DFT results

crystal  symmetry  system  theory  remark  calculated bandgap energy [eV]  observed
tetragonal TiTa2Nb3  #123  -  DFT-PBEsol  -  0.00  -
LiH4WNS4  I-4  -  HSE06+D3  -  2.79  -
cubic zinc peroxide  -  +2% (001) biaxial strain  DFT-HSE06  -  4.34  ZnO2 (Pa-3): band gap = 4.6 eV (nanostructure, optical absorption)
trigonal CsTiO6I  #149  -  DFT-HSE06  -  3.66  -
MnAlTe  F-43m  -  DFT-PBEsol  not the ground state  0.00  -
monoclinic Ca4Mg2SbAsBi2  #8  -  evGW0@r2SCAN  -  1.28  -
cubic MgCuPtAl  #216  -  rVV10  -  0.00  -
orthorhombic TiAg2  #63  -  PBEsol+DMFT  not the ground state  0.00  -
NaCdI3  C2/m  on the lattice of AgCdI3  rVV10  -  1.80  -
tetragonal Zn2SnS4  #82  in the unit cell of Zn2SnSe4  RS-DDH  -  2.52  -
Hf2GaN  R3m  at 5 GPa  DFT-r2SCAN  -  0.00  -
tetragonal MgZn2O3  #139  -  r2SCAN-L  -  1.83  MgZn2O3 (alloy, P63mc): band gap = 3.99 eV (film, optical transmission)
β-cristobalite-type germania  #122  +3% (001) biaxial strain  DFT-HSE06  -  5.71  unstrained GeO2 (rutile, P42/mnm): band gap = 4.68 eV
tetragonal NbRh  #123  +0.8% (100) biaxial strain  DFT-PBEsol  -  0.00  unstrained NbRh (L1_0, P4/mmm): band gap = 0 eV (a metal, no gap)
monoclinic Sr2TaNbO7  #8  -4.5% (001) biaxial strain  mBJ  -  5.16  -
monoclinic CaTl2I4  #12  under an applied pressure of 2 GPa  DFT-HSE06  -  3.30  -
orthorhombic CaAg2GeS4  #23  -  WC  doubtful: the gap is so narrow that the bands may be crossed or inverted  0.14  -
monoclinic MgSe2  #12  -  r2SCAN+D4  -  0.24  -
orthorhombic Ti3GeO8  #21  -  optB88-vdW  -  2.35  -
orthorhombic WNb2C3  #38  in the unit cell of WMo2C3  HSE12s  -  0.00  -
triclinic Au2HPS4  #1  +1% (001) biaxial strain  vdW-DF-cx  -  2.13  -
white tin (tin)  -  (100) plane strained biaxially by +1.6%, remaining dimensions unchanged  DFT-r2SCAN  -  0.00  unstrained Sn (I41/amd): band gap = 0 eV (a metal, no gap)
trigonal Pt3Ag2Cu  #164  +2% axial strain in the [11-20] direction  HSE12s  -  0.00  -
monoclinic indium niobate  #12  -  r2SCAN+D3(BJ)-ATM  -  3.99  -
InGa3Al3P7  R3m  on the lattice of InGa3Al3As7  HSEsol  -  1.45  -
monoclinic K2Li2HfSe4  #12  -  rev-vdW-DF2  -  1.02  -
MnIr2Ga  Fm-3m  -  HSE12  -  0.00  -
rhombohedral AgLaTe2  #166  -  rev-vdW-DF2  -  1.16  -
infinite-layer SrCuO2  P4/mmm  +4.5% shear strain between [110] and [001]  DFT-HSE06  -  0.00  unstrained SrCuO2 (phase not stated): optical gap = 1.8 eV
Mo2AsP  Imm2  -  HISS  -  0.00  -
hexagonal Mg3Rh2CuIn3  #189  -  DFT-HSE06  -  0.00  -
cubic AgBC4P4  #215  -  PBEsol+D3(BJ)  -  2.97  -